DFT results

Crystal & Symmetry & System & Functional & Calculated largest energy gap near the Fermi level [eV] & Calculated E_LUMO − E_HOMO [eV] & experiment \\
\hline
wurtzite OZn & - & As incorporated on the Zn sublattice (As_Zn), 1-in-24 replacement & AM05 & 0.898 & 0.000 & undoped OZn (wurtzite, P63mc): band gap 3.2 eV \\
Pb7S6Te & R-3m, #166 & - & PBEsol & 0.268 & 0.268 & - \\
AlGaN4Sc2 & Cm, #8 & - & r2SCAN0 & 4.382 & 4.382 & - \\
S & P3221, #154 & - & HSE06+D3(BJ) & 3.134 & 3.134 & S (native sulfur, Fddd): band gap 2.6 eV (approximate) \\
Mo3Se8W & P-6m2, #187 & P incorporated on the Se sublattice (P_Se) (site 3 of 4), 3.12% P substitution & MS-B86bl & 0.518 & 0.000 & - \\
AgIn5Te8 & P-42m, #111 & - & SCAN+rVV10 & 0.558 & 0.558 & band gap 1.11 eV (optical) \\
CN & Pnnm, #58 & Ga incorporated on the N sublattice (Ga_N), 1-in-24 replacement & DSH & 4.952 & 4.952 & - \\
Pb2Sn8Se5Te5 & P1 & neutral Pb vacancy (next to 6 Se), 40-atom cell & r2SCAN & 0.277 & 0.000 & - \\